Simulation summary

Q: What does HSE give for hexagonal GaTe in No. 194?
A: The theoretical VBM–CBM gap is 0.9 eV.
Experiment gives GaTe (P63/mmc) a smallest direct gap of 1.45 eV (film, optical transmission).

Task: estimate the r²SCAN result for a (110) slab of cubic LiMgN in No. 216 (remark: on (110), next to Li, Mg and N).
Answer: r2SCAN dissociative adsorption energy of H2 (adjacent fragments) -2.08 eV

Task: estimate the r²SCAN result for ThPt3Be2 in P6/mmm.
Answer: bulk modulus B 186 GPa

Task: estimate the the Wannier-Mott model (on r2SCAN's masses and permittivity) result for Ho2O2Te in I4/mmm (remark: by the Wannier-Mott model; 4f levels left out).
Answer: theoretical exciton binding energy E_b accounted for in the optical band gap 0.06 eV

Task: estimate the r²SCAN result for tetragonal MgAl2GeN4 in No. 121.
Answer: enthalpy of formation -1.1 eV per atom

Task: estimate the HSE result for tetragonal Ra3Ba4O2(O2)5 in No. 139.
Answer: average volume per atom 18 Å³/atom

Q: What does r2SCAN+rVV10, without spin-orbit coupling, averaged at 300 K, over all directions give for monoclinic Sr4BiO7 in No. 4?
A: The average effective mass of holes is 4.51 m0.

Task: estimate the r²SCAN result for monoclinic Mg3(AsO4)2 in No. 14.
Answer: average volume per atom 13 Å³/atom

Task: estimate the r2SCAN+D4 result for monoclinic GaAlIr2Te8 in No. 8.
Answer: shear elastic modulus 19 GPa and elastic modulus (E) 48 GPa

Q: What does r²SCAN give for a (112) slab of tetragonal NiIr3 in No. 139?
A: The work function is 5.3 eV.

Task: estimate the r2SCAN+rVV10 result for laurionite-type Ba(OH)I.
Answer: magnetic moment 0.0 μB/atom

Q: What does DFT-LDA give for the (10-14) surface of ErNiAl4Ge2 in R-3m (no spin)?
A: The surface energy γ is 1.1 J m⁻².

Task: estimate the r²SCAN result for the (101) surface of NaPaPd6 in P4/mmm.
Answer: work function 3.8 eV

Task: estimate the r²SCAN result for Ba2Y2O5 in Pnma.
Answer: enthalpy of formation -3.3 eV per atom

Q: What does r2SCAN+rVV10 give for orthorhombic K3Mn2H2Cl5 in No. 71?
A: The energy separation to the next conduction band at the CBM is 0.02 eV, the minimum energy spacing between the highest and second-highest valence bands near the band edge is 0.00 eV, the effective hole mass m_h* along the direction of smallest mass is 0.62 m0, the abs(E_v↑ − E_v↓) is 0.00 eV and the splitting between the top two valence bands at the VBM is 0.04 eV.

Task: estimate the r²SCAN result for monoclinic Li2HgAl2S5 in No. 5.
Answer: D_calc 3.40 g/cc, energy above the convex hull of competing phases 28 meV per atom and atomization energy per atom 3.76 eV per atom

Task: estimate the r2SCAN+rVV10 result for a (10-1) slab of monoclinic Nb3W2Si3C in No. 12.
Answer: work function 4.5 eV

Task: estimate the r2SCAN+rVV10 result for tetragonal Ag2HgGeSe4 in No. 82.
Answer: D_calc 6.39 g/cc, energy above the convex hull of competing phases 16 meV per atom and atomization energy per atom 2.97 eV per atom

Q: What does r²SCAN give for orthorhombic Fe7AlB6 in No. 38 (remark: the magnetic order is undecided)?
A: The maximum on-site magnetic moment is 2.85 μB, the spontaneous magnetization is 1.01 T, the spin polarization ratio at the Fermi energy (absolute value) is 19 % and the magnetic energy difference ΔE = E_other − E_FM (lowest-energy other order) is -9 meV per magnetic atom.

Q: What does r²SCAN give for orthorhombic TiTa2Ru8Al7 in No. 65?
A: The enthalpy of formation is -0.8 eV per atom.

Q: What does r²SCAN give for IrSn4 in P3121?
A: The bulk modulus B is 90 GPa.

Q: What does r2SCAN+rVV10 give for pyrite-type MgTe2?
A: The D_calc is 5.31 g/cc, the energy above the convex hull of competing phases is -27 meV per atom and the atomization energy per atom is 2.97 eV per atom.

Task: estimate the a learned potential, on slabs that it relaxed and DFT didn't result for In2Ti4O9 in P-1.
Answer: average surface energy of the equilibrium crystal shape from slabs relaxed with a machine-learned potential rather than DFT 0.41 J m⁻², Wulff area fraction of the main facet family from slabs relaxed with a machine-learning potential but not with DFT 62 %, Wulff shape flatness (MLIP-relaxed slabs, no DFT relaxation) 3.44, equilibrium morphology elongation (slabs optimised with an ML potential, not with DFT) 1.08 and Wulff shape sphericity (MLIP-relaxed slabs, no DFT relaxation) 0.68

Task: estimate the r2SCAN+U result for monoclinic MoO3 in No. 13.
Answer: shear elastic modulus 41 GPa and elastic modulus (E) 89 GPa

Task: estimate the HSE result for orthorhombic ordered In0.5Al0.5P in No. 26.
Answer: p-type Fermi surface complexity factor calculated with the HSE06 hybrid functional 1.2, smallest eigenvalue of the HSE06 hole effective mass tensor 0.31 m0, largest principal hole effective mass (HSE06) 1.16 m0, min[E_VB1(k) − E_VB2(k)] for the top two valence bands near the VBM (HSE06) 0.06 eV, assured valence-band Fermi surface complexity factor N_v*K* from HSE06 1.2 and assured m*_DOS,h (HSE06) 0.67 m0

Q: What does r²SCAN give for the Cu_i defect in monoclinic PbAl4O8 in No. 12?
A: The interstitial copper binding energy is 0.26 eV, the ΔV on adding one Cu atom is 13.6 Å^3 and the change in total magnetic moment of the cell on adding one Cu atom is 1 μB.

Q: What does r²SCAN give for monoclinic Cd3In3As2PSe3 in No. 8?
A: The bulk modulus B is 56 GPa.

Q: What does HSE give for Ti8Ge15OsO48 in P1?
A: The enthalpy of formation is -2.1 eV per atom.

Q: What does r²SCAN give for rhombohedral Ti2InC in No. 166?
A: The D_calc is 6.14 g/cc, the energy above the convex hull of competing phases is 28 meV per atom, the atomization energy per atom is 5.60 eV per atom and the D(E_F) is 0.32 per eV per atom.
In experiments on Ti2InC (P63/mmc), the density is 6.2 g/cm³ (theoretical density from lattice parameters).

Q: What does r²SCAN give for CdSc4Hf(AsO4)6 in Imm2?
A: The enthalpy of formation is -2.3 eV per atom.

Q: What does r2SCAN+rVV10 give for orthorhombic ordered BeTe0.5Se0.5 in No. 29?
A: The average volume per atom is 20 Å³/atom.

Q: What does r²SCAN give for triclinic Fe4Pd5B in No. 1?
A: The maximum on-site magnetic moment is 3.32 μB, the spontaneous magnetization is 1.14 T, the spin polarization ratio at the Fermi energy (absolute value) is 46 % and the magnetic energy difference ΔE = E_other − E_FM (lowest-energy other order) is 23 meV per magnetic atom.